Computed values

K2GeBr6 [P4/mnc, No. 128]; LAK; calculated lowest direct band-gap energy E_dir: 1.523 eV
cadmium dichloride [R-3m, No. 166], -1% uniaxial deformation along [11-20]; PBE+D3(BJ); atomic volume: 24.9 Å^3/atom [observed: unstrained CdCl2 (R-3m): volume 24.94 Å³/atom (diffraction)]
AlB2-type NbB2 [P6/mmm]; MACE-MPA-0 (machine-learned potential); atomic volume: 9.5 Å^3/atom
Ta2CTe2, atomically thin sheet; r²SCAN; DOS within ~0.2 eV of EF: 0.184 states/eV per atom
Fe3Ir6GeSi2 [P-3m1, No. 164]; PBEsol; density: 15.26 g/cm3; mean nearest-neighbour distance: 2.498 Å; cell parameter a: 4.191 Å; lattice parameter c: 10.37 Å; average distance from the Ir site to its first coordination shell: 2.714 Å
Li2Sr2PAs [Pmm2, No. 25]; PBE; harmonic mean of the directional hole effective masses: 0.547 m_0; G_Hill: 28.03 GPa; E_VRH: 68.27 GPa; Poisson's ratio from the Hill-averaged bulk and shear moduli: 0.218; polycrystalline longitudinal sound velocity: 4.734 km s⁻¹
VReIrPt [Pmm2, No. 25], biaxial ε∥ = -3%, (001) plane; PBE; atomic volume: 13.9 Å^3/atom
TiSi3C4 [P3m1]; PBEsol; harmonic mean of the directional hole effective masses: 0.812 m_0
Fe3CoS2Se2 [Pm, No. 6], -3% uniaxial deformation along [100]; LDA; DOS within ~0.2 eV of EF: 0.780 states/eV per atom
Cu2Ag3Sn [Amm2, No. 38], under 1.5 GPa pressure; r²SCAN; calculated bandgap: 0.00 eV
HfNb3O8 [Pmmm, No. 47], biaxial ε∥ = +0.8%, (001) plane; r²SCAN; atomic volume: 12.1 Å^3/atom
Cr3Ga [Pm-3n, No. 223]; r²SCAN; DOS within ~0.2 eV of EF: 0.644 states/eV per atom
ScIn2GaN4 [Cmmm], +1.2% biaxial strain in the (001) plane; PBE; CBM effective mass: 0.10 m_0
rock-salt silver monobromide, under 1.5 GPa pressure; GW (G0W0@PBE); calculated lowest direct band-gap energy E_dir: 3.829 eV [observed: AgBr (phase not stated) at ambient pressure: smallest direct gap 4.44 eV (4.2 K, exciton peak plus binding energy, optical absorption)]
NiIn3 [P63/mmc, No. 194]; PBEsol; atomic volume: 23.0 Å^3/atom
PtAgIn4 [P4/mmm, No. 123]; SevenNet-l3i5 (machine-learned potential); formation energy from the elements: -0.16 eV atom⁻¹
ScFe5Sn2C2 [I4/mmm, No. 139]; PBE (remark: not the ground state); DOS spin polarization near EF: -14.59 %; maximum atom-resolved spin moment: 1.844 Bohr magnetons
MgCu2SnTe4 [I-4]; PET-OMat-S (machine-learned potential); lowest zone-center optical phonon frequency (negative if imaginary): 48.25 cm^-1
GaScN2 [P3m1, No. 156]; HSE06; calculated lowest direct band-gap energy E_dir: 3.297 eV
SnBiSbTe4, atomically thin sheet; r²SCAN (remark: doubtful); IP: 5.19 eV
Zn2MnAs2O9 [I4cm]; r²SCAN; maximum atom-resolved spin moment: 2.630 Bohr magnetons
Na2NiO2 [Immm, No. 71], ε = +3% along [100], all other strain components zero; LDA (remark: without LO-TO splitting); highest phonon wavenumber at q = 0 (without LO–TO splitting): 600 cm^-1
Sn4S5Se2Te [Cm, No. 8], +2.25% (001) biaxial strain, out-of-plane dimension fixed; PBEsol (remark: doubtful: the gap is so narrow that the bands may be crossed or inverted); calculated bandgap: 0.07 eV
CsRbSn2Cl6 [P4/mmm, No. 123]; PET-OMAD-S+D3(BJ) (machine-learned potential); formation energy from the elements: -1.54 eV atom⁻¹